DFT results

[HISS] monoclinic LaO8P2Ti [C2, No. 5], N_O center (site 4 of 4), 1 out of 32 (remark: doubtful): calculated widest gap near the Fermi level = 3.867 eV
[DD-r²SCANH] orthorhombic calcium titanium trioxide (CaTiO3) [Imma, No. 74], V_O⁰ center (3-fold site), calculated in a cell of 40 atoms (remark: doubtful: the moment doesn't fit the electron count, so bands are partly filled on this k-mesh): calculated widest gap near the Fermi level = 2.828 eV, calculated gap between filled and empty levels = 0.000 eV, net spin moment of the cell = 1 μB, largest spin moment on one atom = 0.087 μB; vs experiment: undoped CaTiO3 (perovskite, Pnma): band gap = 3.49 eV (commercial sample)
[HSE06] monoclinic CsFH [C2/m, No. 12]: calculated widest gap near the Fermi level = 7.339 eV, calculated gap between filled and empty levels = 7.339 eV
[HSE06] LaNi2O4 [C2/c] (remark: doubtful: the cell isn't fully relaxed): calculated widest gap near the Fermi level = 0.275 eV, calculated gap between filled and empty levels = 0.000 eV, largest spin moment on one atom = 0.623 μB
[HSE06] triclinic Al2AsGa2P3 [P1, No. 1], P_As⁰ center (next to 2 Al and 2 Ga), calculated in a cell of 32 atoms: calculated widest gap near the Fermi level = 2.125 eV, calculated gap between filled and empty levels = 2.125 eV
[r2SCAN] Rb3TaS2Se2 [Fmm2], neutral Xe interstitial, 32-atom cell: calculated widest gap near the Fermi level = 2.702 eV, calculated gap between filled and empty levels = 2.702 eV
[LDA] triclinic KSb2Se4 [P-1, No. 2]: calculated widest gap near the Fermi level = 0.846 eV, calculated gap between filled and empty levels = 0.846 eV
[MGGAC] tetragonal Ag2CuPSe4 [I-4, No. 82], Ge_P center, 1 out of 5: calculated widest gap near the Fermi level = 1.075 eV, calculated gap between filled and empty levels = 0.000 eV
[sX-LDA] trigonal Al4In2P5Sb [P3m1, No. 156]: calculated widest gap near the Fermi level = 0.696 eV, calculated gap between filled and empty levels = 0.696 eV
[GW (G₀W₀@HSE06)] rhombohedral AlN2Sc [R3m, No. 160], V_Sc⁰ center (site 1 of 2), calculated in a cell of 32 atoms (remark: doubtful): calculated widest gap near the Fermi level = 1.454 eV
[r2SCAN] HgZnSe2 [P-4m2], Br substituting for Se, 1 in 16: calculated widest gap near the Fermi level = 0.357 eV, calculated gap between filled and empty levels = 0.000 eV
[r2SCAN] orthorhombic Al3AsP2 [Cmc2_1, No. 36], Cd_Al center (site 2 of 3), 1 out of 36: calculated widest gap near the Fermi level = 1.980 eV, calculated gap between filled and empty levels = 0.000 eV
[PBEsol] Ac3O4I [P4/mmm], Te substituting for I, 1 in 4: calculated widest gap near the Fermi level = 2.663 eV, calculated gap between filled and empty levels = 0.000 eV
[r²SCANh] cubic strontium scandate (SrSc2O4) [Fd-3m, No. 227], Cd_Sc center, 1 out of 8: calculated widest gap near the Fermi level = 4.034 eV, net spin moment of the cell = 1 μB, largest spin moment on one atom = 0.169 μB
[HSE06] Ga6AlN7 [I-4m2], C substituting for N (site 2 of 4), 7.14% C (remark: doubtful: the run may have ended in a false, metastable or unconverged electronic or spin state): calculated widest gap near the Fermi level = 2.507 eV, net spin moment of the cell = 0.333 μB, largest spin moment on one atom = 0.102 μB
[AM05] yavapaiite-type BaO8P2Zr: calculated widest gap near the Fermi level = 4.274 eV, calculated gap between filled and empty levels = 4.274 eV
[HSE06] monoclinic HgMgSe2 [P2_1/m, No. 11], H_i⁰ center, calculated in a cell of 32 atoms: calculated widest gap near the Fermi level = 0.986 eV, calculated gap between filled and empty levels = 0.000 eV
[r²SCAN+D3(BJ)] Ra2ZrO4 [I4/mmm]: calculated widest gap near the Fermi level = 3.544 eV, calculated gap between filled and empty levels = 3.544 eV
[HISS] Ruddlesden–Popper O7Sr3Ti2 [I4/mmm, No. 139], Re_Sr center (9-fold site), 1 out of 12: calculated widest gap near the Fermi level = 1.863 eV, calculated gap between filled and empty levels = 1.312 eV, net spin moment of the cell = 1 μB, largest spin moment on one atom = 0.508 μB; vs experiment: undoped O7Sr3Ti2 (I4/mmm): band gap = 3.14 eV (powder, UV-visible diffuse reflectance)
[evGW@r²SCAN] monoclinic NbO10Ta3 [Cm, No. 8], N_O center (site 8 of 8), N doping level: 10%: calculated widest gap near the Fermi level = 2.792 eV, calculated gap between filled and empty levels = 2.792 eV
[HSE06] BaFe2F8 [C2]: calculated widest gap near the Fermi level = 5.251 eV, calculated gap between filled and empty levels = 5.251 eV, largest spin moment on one atom = 4.218 μB
[HSE06] orthorhombic Al3As3Ga4P4 [Imm2, No. 44], V_P⁰ center (site 1 of 4), calculated in a cell of 28 atoms: calculated widest gap near the Fermi level = 0.928 eV, calculated gap between filled and empty levels = 0.000 eV
[r2SCAN] rhombohedral CuK2Rb3Sb2 [R-3m, No. 166], Ra_Rb center (next to 3 Cu, 4 K, 4 Rb and 3 Sb), 1 out of 12: calculated widest gap near the Fermi level = 1.196 eV, calculated gap between filled and empty levels = 0.000 eV
[GW (G₀W₀@PBE)] 3R-CCuNS, Re_Cu center, 1 out of 8: calculated widest gap near the Fermi level = 1.303 eV, calculated gap between filled and empty levels = 1.303 eV; vs experiment: CCuNS (β, R3m): optical gap = 3.6 eV (p-type, absorption edge at 345 nm, diffuse reflectance)